{"formula": "ordered Cd₀.₅Zn₀.₅O", "sg": "R3m, No. 160", "case": "strained +3.38% in shear between [11-20] and [0001]", "xc": "r2SCAN", "remark": "doubtful: it includes the strain energy of another functional's geometry", "strain energy Es [meV atom⁻¹]": 0.786}
{"formula": "platinum monoboride", "sg": "P6₃/mmc, No. 194", "xc": "PBEsol", "density of states within about 0.2 eV of the Fermi energy [states/eV per atom]": 0.483, "avg. Fermi velocity vF [10⁵ m/s]": 5.474}
{"formula": "NaAgCl₂", "sg": "P4/mmm, No. 123", "xc": "GW (G0W0 from PBEsol)", "computed minimum vertical band gap [eV]": 5.219}
{"formula": "Ge3Hf3N8", "sg": "P-6", "case": "-1% biaxial strain in the (0001) plane", "xc": "WC", "computed band gap [eV]": 1.44}
{"formula": "tungsten diarsenide", "sg": "C2/m, No. 12", "case": "uniaxially strained by -1.5% along [100]", "xc": "r2SCAN", "computed band gap [eV]": 0.00}
{"formula": "yttrium orthoniobate", "sg": "P4/nbm, No. 125", "measured": "YNbO4 (C2/c): optical gap = 4.4 eV (luminescence excitation spectrum)", "xc": "PBE0@PBE", "computed band gap [eV]": 6.36}
{"formula": "ordered Zr₀.₇₅Hf₀.₂₅O₂", "sg": "I-42m, No. 121", "xc": "TPSS", "remark": "doubtful: it includes the strain energy of another functional's geometry", "E_form [eV per atom]": -3.51}
{"formula": "Sr₂HfSnO₆", "sg": "Fm-3m, No. 225", "xc": "PBE", "electron band mass [m_0]": 0.34}
{"formula": "HfPtSi", "sg": "Pnma", "case": "+2% biaxial strain in the (001) plane", "xc": "HSEsol", "computed band gap [eV]": 0.00}
{"formula": "Ti₂CSi", "sg": "Pmm2, No. 25", "case": "(001) biaxial strain, ε = +1.6%", "xc": "PBEsol", "volume per atom [Å^3/atom]": 13.6}
{"formula": "GaTe", "case": "sheet, +3% uniaxial strain in its plane, at right angles to a shortest lattice vector", "xc": "PET-MAD-S 1.6+D3(BJ) (machine-learned potential)", "strain energy Es [meV atom⁻¹]": 5.697, "uniaxial stress (tension positive) [N/m]": 1.684}
{"formula": "BaCaTi2O6", "sg": "Amm2", "xc": "PBE", "remark": "doubtful: it includes the strain energy of another functional's geometry", "E_form [eV per atom]": -3.06}
{"formula": "TiVAl₂", "sg": "P4/mmm, No. 123", "xc": "PET-MAD-S 1.6 (machine-learned potential)", "E_form [eV per atom]": -0.35}
{"formula": "AsAlO₃", "sg": "R3m, No. 160", "case": "pressure: 3 GPa", "xc": "GW (G0W0 from PBE)", "computed minimum vertical band gap [eV]": 6.296}
{"formula": "ordered Sn₀.₅Ge₀.₅Te", "sg": "Pmn2₁, No. 31", "xc": "PBE", "remark": "doubtful: it includes the strain energy of another functional's geometry", "E_form [eV per atom]": -0.15}
{"formula": "Pb3Ag3AsP2", "sg": "P-6", "case": "on the lattice of Ca3Ag3AsP2", "xc": "PBEsol", "computed band gap [eV]": 0.00}
{"formula": "CoAuCu₂Sn₄", "sg": "P2/m, No. 10", "xc": "LDA", "density of states within about 0.2 eV of the Fermi energy [states/eV per atom]": 0.499}
{"formula": "ScCuS₂", "sg": "P3m1, No. 156", "case": "uniaxial strain ∥ [0001]: -2.4%, transverse dimensions constant", "measured": "unstrained ScCuS2 (P3m1): band gap = 1.8 eV (optical absorption)", "xc": "GW (G0W0 from LDA)", "computed band gap [eV]": 1.83}
{"formula": "Ru₂FeTa", "sg": "Fm-3m, No. 225", "xc": "PBEsol", "density of states within about 0.2 eV of the Fermi energy [states/eV per atom]": 0.626, "avg. Fermi velocity vF [10⁵ m/s]": 3.323, "spin polarization around the Fermi energy [%]": -20.09, "Voigt–Reuss–Hill shear modulus [GPa]": 110.2, "Young's modulus E in the Hill approximation [GPa]": 289.5, "elastic constant C11 [GPa]": 378.7}
{"formula": "ordered Cs₀.₅Rb₀.₅H", "sg": "P4/mmm, No. 123", "xc": "PBE", "computed minimum vertical band gap [eV]": 2.182}
{"formula": "ordered Hf₀.₂₅Zr₀.₅Ti₀.₂₅Se₂", "sg": "I-42m, No. 121", "xc": "PBEsol", "ρ_calc [g cm⁻³]": 6.273, "mean nearest-neighbour (NN) spacing [Å]": 2.559, "cell parameter a [Å]": 6.447, "lattice constant c [Å]": 13.26, "average distance from the Se site to its first coordination shell [Å]": 2.612}
{"formula": "MgGeN2", "sg": "R3m", "case": "+1.5% biaxial strain in the (0001) plane", "xc": "PBEsol", "volume per atom [Å^3/atom]": 12.3}
{"formula": "lead monoselenide", "case": "atomically thin sheet, isotropic in-plane strain of -2%", "xc": "LAK", "orientationally averaged effective hole mass (harmonic average) [m_0]": 0.126}
{"formula": "ZrNCl", "sg": "R-3m", "case": "at 1.5 GPa", "measured": "ZrNCl (R-3m) at ambient pressure: volume = 17.29 Å³/atom (diffraction)", "xc": "SevenNet-0+D3(BJ) (machine-learned potential)", "volume per atom [Å^3/atom]": 17.0}
{"formula": "SrTi₂SnS₆", "sg": "P4/mmm, No. 123", "case": "pressure: 2 GPa", "xc": "PBEsol", "cell parameter a [Å]": 4.662, "lattice constant c [Å]": 9.326, "ρ_calc [g cm⁻³]": 4.051, "mean nearest-neighbour (NN) spacing [Å]": 2.521, "shortest Sn–X distance (X in the first shell) [Å]": 3.264, "d_max from Sn to its first coordination shell [Å]": 3.296}
{"formula": "strontium zirconium trioxide", "sg": "Imma, No. 74", "xc": "SCAN", "computed minimum vertical band gap [eV]": 4.182}
{"formula": "InGa₂Sb₃", "sg": "I-4m2, No. 119", "case": "(100) biaxial strain, ε = +2.4%", "xc": "r2SCAN", "strain energy Es [meV atom⁻¹]": 10.50, "⟨σ∥⟩ (tension positive) [GPa]": 2.283}
{"formula": "ordered Hg₀.₂Zn₀.₈S₀.₆Se₀.₄", "sg": "Cm, No. 8", "case": "(0001) biaxial strain, ε = -1%", "xc": "PBEsol", "volume per atom [Å^3/atom]": 21.3}
{"formula": "CsPbCl₂I", "sg": "Pmmm, No. 47", "xc": "HSE06@PBE", "computed band gap [eV]": 3.41}
{"formula": "IrPd₂NiSi₄", "sg": "Pm, No. 6", "xc": "PBEsol", "cell parameter a [Å]": 5.445, "b [Å]": 3.410, "lattice constant c [Å]": 5.940, "ρ_calc [g cm⁻³]": 8.674, "mean nearest-neighbour (NN) spacing [Å]": 2.366, "β (conventional cell) [degrees]": 90.56}
{"formula": "SnWO₅", "sg": "Pmn2₁, No. 31", "xc": "PBE0@PBE", "computed band gap [eV]": 3.20}
{"formula": "Au₉In₂Sn", "sg": "P-3m1, No. 164", "xc": "WC", "volume per atom [Å^3/atom]": 18.2}